DFT results

## In4Sn (I4/m)
r²SCAN+rVV10 results
volume: 26.0 Å³/atom

## fcc erbium dihydride
r2SCAN results
volume: 11.0 Å³/atom
experiment: volume = 11.20 Å³/atom (diffraction)

## Cs2Ag2ZrTe4 (P42/mcm)
r2SCAN results
volume: 37.6 Å³/atom
experiment: Cs2Ag2ZrTe4 (C222): volume = 35.74 Å³/atom (diffraction)

## NbCoP2 (P-6m2)
r2SCAN results
volume: 13.8 Å³/atom

## Fe3Ru4Ge (Im-3m, no. 229)
r2SCAN results
volume: 13.1 Å³/atom

## yttrium tritelluride (Cmcm, no. 63)
r²SCAN+rVV10 results
volume: 30.0 Å³/atom

## Cs2I5Br (P21/m, no. 11)
r²SCAN+rVV10 results
volume: 44.5 Å³/atom

## CuNi2InS4 (I-42m, no. 121)
PBEsol results
volume: 17.8 Å³/atom

## LiLaAl4Ge2 (R-3m, no. 166)
PBEsol results
volume: 20.1 Å³/atom

## Cd2AsI (I-42d, no. 122)
r²SCAN+rVV10 results
volume: 33.3 Å³/atom

## cesium hexafluoroniobate (R-3, no. 148)
r²SCAN+rVV10 results
volume: 17.1 Å³/atom
experiment: volume = 18.22 Å³/atom (diffraction)

## Cs2KLuF6 (Fm-3m)
r2SCAN results
volume: 20.5 Å³/atom

## Th2Se5 (P42/nmc, no. 137)
rev-vdW-DF2 results
volume: 24.3 Å³/atom
experiment: Th2Se5 (Pbcn): volume = 24.07 Å³/atom (diffraction)

## ScAlSe3 (C2/m, no. 12)
rev-vdW-DF2 results
volume: 24.4 Å³/atom

## ScCrS3 (C2, no. 5)
r2SCAN results
volume: 19.2 Å³/atom

## NaGe3TaO9 (P-6c2, no. 188)
r²SCAN+rVV10 results
volume: 14.6 Å³/atom

## Lu(NO2)Cl2 (P-1)
rev-vdW-DF2 results
volume: 20.1 Å³/atom

## MgHg2 (Fddd, no. 70)
r2SCAN results
volume: 21.9 Å³/atom
experiment: MgHg2 (I4/mmm): volume = 21.60 Å³/atom (diffraction)

## Si(OH)2F2 (Pbca, no. 61)
r²SCAN+rVV10 results
volume: 7.5 Å³/atom

## Li2BeGe (P63/mmc, no. 194)
r2SCAN results
volume: 14.2 Å³/atom

## SrAlSi (P63/mmc, no. 194)
r2SCAN results
volume: 25.0 Å³/atom

## K2Lu3O(PO4)3 (P63/m)
r2SCAN results
volume: 12.5 Å³/atom

## NbPtSn (P63mc, no. 186)
r2SCAN results
volume: 18.1 Å³/atom

## hafnium trisulfide (P21/m, no. 11)
r²SCAN+D4 results
volume: 20.7 Å³/atom